Computed values

tetragonal Sc5Co4Pb intermetallic (space group P4/mmm) by HSE03 (remark: doubtful: it relaxed to a cell whose proportions differ from the given one's by over 8%) → calculated VBM–CBM gap 0.00 eV
Hf2Co6C (space group Fm-3m), spins alternating (111) planes by DFT (PBEsol) → total magnetic moment per atom 0.00 μ_B/atom
tetragonal SrEuAg4Sn4 intermetallic (space group P4mm) by DFT (PBEsol) (remark: doubtful) → DOS near E_F (about ±0.2 eV) 0.946 states/eV per atom
cubic titanium iron nitride Ti7FeN2 (space group Fm-3m) by AM05 (remark: not the ground state) → total magnetic moment per atom 0.17 μ_B/atom
FeCoNi2 (space group I4/mmm), -1.2% biaxial strain in the (001) plane by DFT (PBEsol) → total magnetic moment per atom 1.40 μ_B/atom
monoclinic niobium bismuth nitride Nb2BiN6 (space group C2/m) by r2SCAN meta-GGA → calculated density 6.412 g/cm3, avg. NN distance r_NN 2.033 Å, lattice parameter a 10.81 Å, cell length b 3.690 Å, c lattice constant 7.046 Å, lattice angle β of the conventional cell 118.0 °
monoclinic Cu2HgSiSe2Te2 (space group C2) by HSE06 hybrid DFT → calculated VBM–CBM gap 1.04 eV
tetragonal In2Sb4O8BrCl (space group I4/mmm) by DFT (PBEsol) → volume 15.1 A^3/atom
monoclinic Ni3Cu2Co2 intermetallic (space group C2/m) by MACE-MPA-0 (machine-learned potential) → compression modulus 185 GPa
monoclinic yttrium magnesium silicide Y2Mg3Si2 (space group C2/m) by DFT (PBEsol) → ΔH_f -0.49 eV per atom
InGaP2 (space group P3m1), -3% biaxial strain in the (0001) plane by GLLB-SC → electron effective mass 0.14 m_0; vs observed: InGaP2 (alloy, F-43m): electron mass = 0.092 m_e (film, optically detected cyclotron resonance)
monoclinic lanthanum tantalum niobium oxide La2TaNbO8 (space group P2) by MACE-MPA-0 (machine-learned potential) → volume 14.1 A^3/atom